Calculated properties

compound  symmetry  theory  result  experimental value
Sc2GeTe4  R-3m  HSE06  computed least direct gap 1.53 eV; computed band gap with spin-orbit coupling 1.13 eV  -
CsAgUSe3  Cmcm  HSE06  computed least direct gap 2.04 eV  -
LuGaAs2  P3m1  HSE06  computed least direct gap 0.75 eV  -
SrCu2SiS4  I-42m  r²SCAN+rVV10  computed least direct gap 1.58 eV  SrCu2SiS4 (P31): smallest direct gap = 3.4 eV (powder, diffuse reflectance)